* Hf₅RbN₆ (P-3m1): r2SCAN magnetization M 0.00 μB/atom
* In₃Sc₅Mg₄S₁₆ (R-3m), (0001) surface: r2SCAN+rVV10 surface energy γ 0.93 J/m²
* PdZn₂O₃ (P4₂/mmc), (116) surface: r2SCAN valence band maximum below the vacuum level 5.04 eV
* Ir₉ThY₂ (R-3m): r2SCAN bulk modulus B0 232 GPa
* ordered Ga₀.₅Al₀.₅Te (R3m): r2SCAN E_form -0.47 eV atom⁻¹
* SnGa₂HgAsP₃ (Cm): a fit to the RPA's screening (on r2SCAN's bands) screening wave vector 1.21 Å⁻¹
* orthorhombic HfCaO₃ (Pnma), start: r²SCAN: GW (G₀W₀@r2SCAN) computed band gap 6.92 eV
* Cu₂O₃ (R-3c): HSE06 average volume per atom 9.3 Å^3/atom
* Ag2CdSiTeSe3 (Cm): r2SCAN+rVV10 density ρ 5.64 g/cm3, ΔE vs. competing phases 62 meV per atom, E_coh per atom 3.23 eV atom⁻¹
* Al₂Be₁₃Si₁₃P₂₈ (P1), (001) surface: r2SCAN (remark: may be polar) surface energy γ 1.24 J/m²
* CuRb₂P (Pnma): r2SCAN density ρ 3.43 g/cm3, E_coh per atom 2.54 eV atom⁻¹
* BeNaB₃O₆ (C222₁): r2SCAN average volume per atom 11.0 Å^3/atom; vs measured: BeNaB3O6 (Pna21): volume = 10.85 Å³/atom (293 K, diffraction)
* Cu2RuSiSe4 (I-42m), (101) surface: RPBE RPBE adsorption energy of H -0.06 eV
* Ni₇FeVZr₇As₈ (Pm): PBEsol density ρ 8.27 g/cm3, ΔE vs. competing phases 37 meV per atom, DOS at the Fermi level 0.55 per eV per atom
* Hf₆SrCsN₉ (C2): r2SCAN magnetization M 0.00 μB/atom
* WO₃ (P6cc): r2SCAN average volume per atom 14.3 Å^3/atom; vs measured: WO3 (P21/c): volume = 13.22 Å³/atom (diffraction)
* Li2GaBS4 (I-4): r2SCAN effective mass of electrons 0.47 m_e
* Ba3Fe2TiO8 (P4/mmm), interstitial O: r2SCAN+U lattice volume expansion due to a single oxygen interstitial 1.2 Å^3, change in the cell's net magnetic moment due to a single oxygen interstitial 0.00 μB, magnitude of the volume change on inserting one O atom 1.2 Å^3
* Al₅GaSb₂As₄ (P-4m2), H at an interstitial site: the study of a defect (r2SCAN+rVV10, against HSE06's band edges) E_form (mid-gap Fermi level, growth conditions favoring the defect) 1.51 eV
* Ru₂AcGe₂ (Fddd): r2SCAN E_form -0.67 eV atom⁻¹
* W₇RuZr₂₄N₄₈ (Cm): r2SCAN average volume per atom 12.5 Å^3/atom
* FeLiSiO₄ (Pnma): HSE06 largest atom-resolved magnetic moment 4.03 μB, μ0M 0.00 T, energy of the lowest non-ferromagnetic order relative to the ferromagnetic state -72 meV per magnetic atom
* kahlenbergite (Al₁₁KO₁₇): r2SCAN self-trapping energy for holes 1.13 eV, hole polaron level above the VBM 2.52 eV
* InLaSrSeS₃ (Pnma): r2SCAN+rVV10 E_form -1.88 eV atom⁻¹
* CaMg5N4 (P63/mmc): HSE06 computed band gap 1.01 eV
* Be₂Ni₅Ta (Cmmm): r2SCAN average volume per atom 10.8 Å^3/atom
* TlZrSc₂P₂S₂ (R-3m): r2SCAN rigidity modulus 46 GPa, Young's modulus of elasticity 115 GPa
* NbRb₂O₃ (C2/m): r2SCAN bulk modulus B0 53 GPa
* Cu2BeSiTe4 (I-42m): r2SCAN E_form -0.18 eV atom⁻¹
* ScAgBaTe₃ (Cmcm), neutral Ag vacancy: r2SCAN+rVV10 change in net spin moment caused by a single vacancy 0.00 μB
* Hf₂KN₃ (P6₃/mmc): HSE06 computed band gap 2.77 eV
* Pt₅TiSi (P4/mmm): r2SCAN rigidity modulus 96 GPa, Young's modulus of elasticity 254 GPa